Calculated properties

At the PET-MAD-S 1.6 (machine-learned potential) level, ScP2S4I (#123) shows a mean atomic volume of 24.5 A^3/atom.

At the HSE06@PBE level, Ge8SSe7 (#6) (-2.4% uniaxial strain parallel to [010]) shows a computed energy gap of 1.24 eV.

At the DFT-HSE06 level, InGaAl2As3Sb (P21) shows a computed minimum direct energy gap of 1.421 eV.

According to DFT-PBEsol, IrSi (iridium monosilicide) (#221) has an electronic DOS in a window of about ±0.2 eV centered on the Fermi energy of 1.135 states/eV per atom.

In experiments on unstrained Y2GeO5 (C2/c), the volume is 14.09 Å³/atom (300 K, diffraction). According to DFT-PBE, Y2GeO5 (C2/c) (-1.6% biaxial strain in the (001) plane) has a mean atomic volume of 14.5 A^3/atom.

According to LDA (VWN), 2H-molybdenum ditelluride (remark: doubtful: it includes the strain energy of another functional's geometry) has an energy relative to the P21/m phase of -18.73 meV/atom.

According to DFT-PBEsol, the tantalum niobium carbide TaNbC2 (#12) has an electronic DOS in a window of about ±0.4 eV centered on the Fermi energy of 0.338 states/eV per atom.

According to SevenNet-l3i5 (machine-learned potential), BaSrTbTaO6 (#216) has a formation energy from the elements of -3.13 eV/atom.

According to r2SCAN+rVV10, the hafnium titanium molybdenum silicide Hf2TiMoSi4 (#6) (remark: doubtful: it includes the strain energy of another functional's geometry) has a formation energy from the elements of -0.66 eV/atom.

According to DFT-PBEsol, BaZrAl8 intermetallic (#12) (+1.2% uniaxial strain parallel to [010]) has an electronic DOS in a window of about ±0.2 eV centered on the Fermi energy of 0.399 states/eV per atom and a uniaxial stress σ (positive in tension) of 0.880 GPa.

At the MACE-MPA-0 (machine-learned potential) level, ScCu2GaO4 (P-3m1) (remark: without LO-TO splitting) shows a maximum zone-center phonon frequency (no LO-TO splitting) of 680 cm^-1.

At the DFT-PBEsol level, MoGa4 intermetallic (#71) (pressure: 4 GPa) shows a distance from molybdenum to the furthest atom in its first coordination sphere of 2.807 angstrom and a (V − V_0)/V_0 of -3.234 %.

According to MACE-MPA-0 (machine-learned potential), the rubidium sodium selenide RbNaSe (#63) has a mean atomic volume of 35.4 A^3/atom.

According to AM05, the strontium titanium ruthenium oxide Sr2TiRuO6 (#123) (pressure: 3 GPa) has a computed energy gap of 0.00 eV.

According to PET-OMat-S (machine-learned potential), ω-zirconium (#191) (remark: without LO-TO splitting) has a maximum zone-center phonon frequency (no LO-TO splitting) of 141 cm^-1.

In the lab, AlNi (Pm-3m) shows a shear modulus of 71.5 GPa (B2, 298 K), a Young's modulus of 188 GPa and a Poisson's ratio of 0.31 (CsCl type (B2)). According to EAM (force field), B2 AlNi has a shear modulus (VRH average) of 24.29 GPa, a Young's modulus (Voigt–Reuss–Hill average) of 67.38 GPa, a ν_VRH of 0.387, a longitudinal acoustic velocity (polycrystalline average) of 4.971 km/s, an isotropic aggregate V_S of 2.133 km/s and a Debye temperature (elastic) of 302.7 K.

At the vdW-DF level, the strontium copper oxide Sr2CuO4 (#139) (-3% uniaxial strain parallel to [001]) shows a strain energy E_s of 6.622 meV/atom and a uniaxial stress σ (positive in tension) of -5.168 GPa.

According to DFT-PBE, the indium gallium aluminum antimonide InGaAl2Sb4 (#115) has a lowest optical phonon frequency at Γ (imaginary shown as negative) of 41.28 cm^-1.

Experiment gives Si0.5Ge0.5 (diamond-type random alloy, Fd-3m) a highest zone-centre phonon of 490 cm⁻¹ (film, 300 K, Raman scattering). According to DFT-PBEsol, wurtzite SiGe (+1.2% uniaxial strain parallel to [11-20]) (remark: without LO-TO splitting) has a maximum zone-center phonon frequency (no LO-TO splitting) of 405 cm^-1.

According to revPBE, Sc2Ni2N3Cl3 (#187) has a maximum site-projected spin moment of 1.177 μB.

At the PET-OMat-S (machine-learned potential) level, GaAlB3N5 (#160) (biaxially strained by -1.5% in the (11-20) plane) shows a mean atomic volume of 7.8 A^3/atom.

Experimentally, CaTiO3 (orthorhombic perovskite, Pnma) has a smallest direct gap of 3.5 eV (Gamma-Gamma, approximate). According to B3LYP, cubic perovskite calcium titanium oxide has a computed minimum direct energy gap of 4.227 eV.

At the PBE+U level, the gold chromium fluoride Au2CrF6 (#136) shows a maximum site-projected spin moment of 2.920 μB.

At the DFT-r2SCAN level, the tungsten molybdenum oxide WMoO4 (#8) (pressure: 3 GPa) shows a m_h* (harmonic average over directions) of 0.441 m_e.